Calculated properties

Compound  Space group  Functional  Theoretical band-gap energy [eV]  observed
Tl<sub>3</sub>Sc<sub>2</sub>SbS<sub>6</sub>  C2/m, No. 12  HSE  1.17  -
BaSrBi  P4/nmm  HSE  0.12  -
Ga<sub>2</sub>OsO<sub>6</sub>  P4<sub>2</sub>/mnm, No. 136  r²SCAN  0.00  -
LaCe2GeN5  I4/mcm  HSE  1.83  -
Y<sub>3</sub>Mg<sub>3</sub>PtGe<sub>2</sub>  P-62m, No. 189  r²SCAN  0.00  -
CoIrAsO6  P-31c  HSE  0.51  -
Cu<sub>2</sub>Br<sub>13</sub>  P-1, No. 2  HSE  0.47  -
CoGeON  P4/mmm, No. 123  r²SCAN  0.00  -
Rb<sub>2</sub>CuAuBr<sub>6</sub>  I4/mmm, No. 139  HSE  0.70  -
Ge(NH<sub>3</sub>)<sub>2</sub>F<sub>4</sub>  P2<sub>1</sub>/c, No. 14  HSE  8.05  -
caesium sodium bismuth chloride  Fm-3m, No. 225  HSE  4.69  optical gap 3.42 eV (UV-vis absorption)
LaIn<sub>2</sub>Bi<sub>3</sub>  Cmmm, No. 65  HSE  0.00  -